Computed values

When Ta6MoIr (I4/mmm) is calculated with r2SCAN, the spectral extent of optical hyperbolicity is 0.00 eV and the mean ε2 over 800–2500 nm (interband only, no Drude term) is 35.
When N₂Sc₃Sn₂Zr (P3m1) is calculated with r2SCAN, the NN Sc–N separation is 2.21 angstrom, the NN Zr–N separation is 2.31 angstrom and the NN Sc–Sn separation is 3.07 angstrom.
When La2BrCl5 (Pm) is calculated with r2SCAN+rVV10, the formation energy from the elements is -2.77 eV per atom.
When CuCr2O4 (I41/amd) is calculated with r2SCAN+U, the shear modulus is 82.7 GPa, the Young's modulus is 216 GPa, the Poisson's ratio σ is 0.31, the ρ_calc is 5.40 g cm⁻³, the incompressibility K is 181 GPa and the elastic anisotropy (universal index) is 0.33. Experimentally, it has a density of 5.4 g/cm³ (tetragonal spinel) and a bulk modulus of 152 GPa (powder, 300 K, diamond-cell X-ray diffraction in helium).